Simulation summary

Y5Ir2Bi [I4/mcm] | DFT-r2SCAN | density ρ 8.29 g/cm³ | formation energy with respect to competing phases 28 meV per atom | cohesive energy (E_coh) 5.48 eV atom⁻¹ | density of states at the Fermi level 0.87 per eV per atom
HfPt3Cu2Be12 [Imm2] | DFT-PBEsol | modulus of rigidity 128 GPa | E 308 GPa
nickelic sulfate [R-3] | r²SCAN+U | max. atomic moment 1.78 μ_B | magnetization 0.00 T | lowest energy among non-FM spin configurations, referenced to FM -20 meV per magnetic atom
V4O9 [C2221], temperature: 300 | Boltzmann equation in PET-OMat, on a structure that the potential relaxed and DFT didn't | relative coherence contribution to the lattice thermal conductivity at room temperature (BTE, machine-learned potential) 21.87 % | τ_4ph⁻¹/τ_tot⁻¹ for heat-carrying phonons at room temperature (machine-learned potential, Boltzmann equation) 29.7 % | phonon mean free path at which the normalized cumulative κL reaches 0.5 (BTE with an MLFF, T = 300 K) 8.3 nm | MLIP lattice thermal conductivity in the a direction at room temperature from the phonon BTE 1.24 W/m·K | lattice thermal conductivity κb at room temperature from BTE calculations with an ML potential 1.77 W/m·K | MLIP-based BTE lattice thermal conductivity along c at room temperature 2.07 W/m·K
InGeAsSe [R3m], temperature: 300, bands: hse06, carriers: electrons, doping: 19 | r²SCAN's bands fitted to HSE06's (with spin-orbit coupling) | HSE06+SOC band gap of the bands used 0.68 eV
BiTe4I(01-14) surface [P3m1] | DFT-r2SCAN | surface energy per unit area 0.21 J m⁻²
Ag2PdO3 [R32], temperature: 900, bands: hse06, carriers: electrons, doping: 19 | perturbation theory (r²SCAN) | high-frequency dielectric constant used as input to AMSET 12.8
calcium pernitride [I4/mmm] | DFT-r2SCAN | spin polarization of the current (negative for minority spin) 0.00 % | minimum plasma frequency over all directions 0.72 eV | maximum plasma frequency over all directions 1.49 eV | ρ × λ 127.5 10⁻¹⁶ Ω m² | resistivity times electron mean free path along the axis where the product is smallest 77.2 10⁻¹⁶ Ω m² | (ρλ)_max (worst axis) 189.1 10⁻¹⁶ Ω m²
CaBi2O4 [P-1] | DFT-r2SCAN | V/N 17.3 Å³ per atom
Hf2Nb2C3 [C2/m] | the bands' velocities (r²SCAN, with PBEsol's spin-orbit correction) | unscreened free-carrier plasma energy (r2SCAN meta-GGA, any SOC correction included) 3.71 eV
NiAs-type aluminum monophosphide [P63/mmc] | DFT-r2SCAN | formation enthalpy -0.44 eV atom⁻¹ [expt.: AlP (zincblende, F-43m): formation enthalpy = -164.4 kJ/mol (298.15 K)]
η-MgZn2 [P63/mmc] | DFT-r2SCAN | V/N 15.9 Å³ per atom [expt.: volume = 16.23 Å³/atom (diffraction)]
TiSnO4 [Pca21] | DFT-r2SCAN | formation enthalpy -2.55 eV atom⁻¹
V3WN4 [P-6m2] | DFT-r2SCAN | room-temperature resistivity 11.0 uOhm cm
Be3SiO5 [P21] | DFT-HSE06 | computed smallest direct band-gap energy Eg,dir 8.30 eV
Hf2C [R-3m] | r²SCAN+D4 | formation energy with respect to competing phases 41 meV per atom | density of states at the Fermi level 0.65 per eV per atom
HfSnGeS4(001) surface [Pnma] | r²SCAN+rVV10 | ionization energy 4.84 eV
CsGaTe2 [C2/c] | vdW-DF-cx | total magnetic moment per atom 0.00 Bohr magnetons per atom
K2(NO3)(N3) [P-421m] | the Bethe-Salpeter equation (on r²SCAN's bands) | Eb^BSE (lowest singlet exciton) 2.975 eV | energy of the first bright exciton relative to the lowest singlet exciton 1973 meV | energy difference ΔE between the first non-dark singlet state and the lowest singlet state 1973 meV | total oscillator strength of the first bright excitonic transition 0.73 per nm³ | oscillator strength f of the lowest-energy bright exciton, maximized over light polarization 2.2 per nm³ | exciton singlet–triplet splitting 410.6 meV
Cu2Ge3O8 [C2/m] | r²SCAN+U | mean free path at which the normalized cumulative κph reaches 0.5 at room temperature in r²SCAN+U BTE calculations 75.3 nm | four-phonon scattering fraction for heat-carrying modes at room temperature from the Boltzmann transport equation with r2SCAN+U 3.4 % | enhancement of lattice thermal conductivity by isotopic purification at room temperature (r2SCAN+U) 1.2 %
gallium mononitride | DFT-HSE06 | computed VBM–CBM gap 3.21 eV [expt.: band gap = 3.44 eV (2H, direct)]
V4C3 [Cmmm] | DFT-PBEsol | B0 262 GPa
L12 triiron aluminide | DFT-r2SCAN | total magnetic moment per atom 1.80 Bohr magnetons per atom [expt.: Fe3Al (Fm-3m): saturation moment per atom = 1.3 μB]
cristobalite-like germanium(IV) selenide [I-42d] | the Wannier-Mott model (on r²SCAN's masses and permittivity) (remark: by the Wannier-Mott model) | computed electron–hole binding energy counted in the optical gap E_opt 0.05 eV